Calculated properties

At the PBEsol+DMFT level, Pt<sub>4</sub>Ni<sub>5</sub> in I4/mmm (biaxial ε<sub>∥</sub> = +1.6%, (001) plane) shows a largest lasting moment of a d shell in the paramagnet of 0.380 μB, a largest instantaneous moment of a d shell of 1.063 μB and a mass enhancement of the quasiparticles of 1.785. According to HSE06, Li<sub>2</sub>PbSnS<sub>2</sub>Se<sub>2</sub> in C2 has a volume of 24.2 Å³ per atom. At the r²SCAN level, MgNiN in P4/mmm shows a formation energy of -0.46 eV per atom. According to r²SCAN, Ga<sub>5</sub>P<sub>2</sub>AsSb<sub>2</sub> in I-4m2 has a calculated band gap of 0.66 eV. According to mBJ, Cu<sub>2</sub>ZnZrSSe<sub>3</sub> in P1 has a hole mass (harmonic mean over directions) of 0.838 m_e. According to HSE06, CuMoO4-III in P-1 has a largest spin moment on one atom of 0.754 μB. According to SevenNet-0+D3(BJ) (machine-learned potential), C2H12F6N6Ti in C2/m (remark: without LO-TO splitting) has a highest zone-center phonon frequency of 3456 cm⁻¹. According to PBEsol, TaTiNb<sub>5</sub>Pd in Immm (-2.4% uniaxial deformation along [100]) has a calculated band gap of 0.00 eV. At the r²SCAN level, Rb<sub>2</sub>CaMgSb<sub>2</sub> in P-4m2 (+0.5% uniaxial deformation along [001]) shows a volume of 37.6 Å³ per atom. According to r²SCAN, Sc<sub>3</sub>IrRhPb in I4/mmm has a density of states within about 0.4 eV of the Fermi level of 0.517 states/eV per atom. At the PBEsol+DMFT level, LuPdAl in Pnma shows a largest lasting moment of a d shell in the paramagnet of 0.000 μB, a largest instantaneous moment of a d shell of 0.767 μB and a mass enhancement of the quasiparticles of 1.004. According to PET-OMat-S (machine-learned potential), SnPd4In in Cmmm (remark: without LO-TO splitting) has a highest zone-center phonon frequency of 179 cm⁻¹. According to PBEsol, CsLiSe in Cmcm has a hole mass (harmonic mean over directions) of 1.178 m_e, a shear modulus (Hill average) of 5.08 GPa, a Young's modulus (Hill average) of 13.42 GPa, a Poisson's ratio (Hill average) of 0.320 and a longitudinal speed of sound in a polycrystal of 2.440 km/s. At the r²SCAN level, V<sub>4</sub>Cr in R-3m (-2% uniaxial deformation along [0001]) shows a density of states within about 0.2 eV of the Fermi level of 1.382 states/eV per atom, an energy relative to the unstrained cell of 2.075 meV/atom and a uniaxial stress, positive in tension of -2.440 GPa. According to PBEsol, Pb<sub>3</sub>SnBeTe<sub>5</sub> in R3m has a formation energy of -0.21 eV per atom. At the HSE06 level, Pt2PdFe3 in P3m1 shows a calculated band gap of 0.00 eV. According to MACE-MPA-0 (machine-learned potential), LaZn<sub>4</sub> in Cmcm (under +5.4% shear between [001] and [100]) has an energy relative to the unstrained cell of 6.947 meV/atom and a shear stress of 2.026 GPa. At the PBEsol level, CeLi<sub>2</sub>Au<sub>3</sub> in P4/mmm shows a formation energy of -0.52 eV per atom. At the HSE06 level, Ti<sub>2</sub>Fe<sub>2</sub>Rh<sub>2</sub>GaAl in P-4m2 shows a volume of 12.9 Å³ per atom. At the LAK level, Sb<sub>2</sub>AlPAs<sub>2</sub> in P3m1 (external pressure of 3 GPa) shows a density of states within about 0.4 eV of the Fermi level of 0.203 states/eV per atom. According to SevenNet-l3i5 (machine-learned potential), HgZnSeTe in Pmm2 (at the lattice parameters of CdZnSeTe) has a shear modulus (Hill average) of 14.72 GPa, a Young's modulus (Hill average) of 39.79 GPa, a Poisson's ratio (Hill average) of 0.351, a longitudinal speed of sound in a polycrystal of 3.112 km/s, a transverse speed of sound in a polycrystal of 1.490 km/s and an elastic Debye temperature of 161.3 K. At the EAM (force field) level, TaCoPtAl<sub>5</sub> in Pmm2 (remark: doubtful: it relaxed to a cell whose proportions differ from the given one's by over 8%) shows a bulk modulus of 126 GPa. According to HSE06, AgCd<sub>2</sub>InS<sub>4</sub> in I-42m has a calculated band gap of 1.78 eV. At the r²SCAN level, wurtzite-derived Mg<sub>2</sub>PN<sub>3</sub> (biaxial ε<sub>∥</sub> = -2.4%, (100) plane) shows a volume of 10.4 Å³ per atom. When unstrained Mg2PN3 (Cmc21) is measured, the volume is 10.87 Å³/atom (diffraction).